First-principles data

Crystal & Symmetry & System & Method & Remark & Result & measured \\
\hline
AlGaNAs & #25 & keeping the GaAlNP lattice & PET-MAD-S 1.6 (machine-learned potential) & - & G_Hill 60.69 GPa; Young's modulus (Voigt–Reuss–Hill average) 159.8 GPa; Voigt-Reuss-Hill Poisson ratio ν_VRH 0.316; aggregate compressional wave velocity V_P 6.649 km/s; isotropic aggregate V_S 3.447 km/s; elastic Debye temperature θ_D 464.9 K & - \\
Cs2HgF4 & I4/mmm & - & PBE+D3(BJ) & - & atomic volume 22.5 Å^3/atom & - \\
MgSO4 & Cmcm & - & DFT (PBEsol) & - & atomic volume 11.0 Å^3/atom & volume 11.03 Å³/atom (300 K, diffraction) \\
Sn3S4Se2 & - & ultrathin sheet & DFT (PBEsol) & doubtful & electron effective mass 0.33 mₑ & - \\
hcp Tb & #194 & - & DFT (PBEsol) & - & near-Fermi-level density of states (DOS, window half-width ≈ 0.2 eV) 6.474 states/eV per atom; spin polarisation in the vicinity of the Fermi level -74.83 %; largest on-site spin moment 5.760 μ_B & ordered moment 9.5 μB (hcp, for Tb, neutron diffraction) \\
CsCl-type RuHf & - & -3% biaxial strain parallel to (110), zero out-of-plane strain & DFT (PBEsol) & - & lowest optical-branch frequency at the BZ center (negative for an imaginary mode) 186.3 cm-1 & - \\
Al2NP & #156 & (0001) in-plane biaxial strain of +1% & hybrid DFT (HSE06) & - & computed band gap 0.29 eV & - \\
ScLaBr4Cl2 & #6 & -0.75% [001] uniaxial strain & DFT (PBEsol) & - & strain-induced change in total energy 0.046 meV/atom; uniaxial stress σ (positive in tension) -0.071 GPa & - \\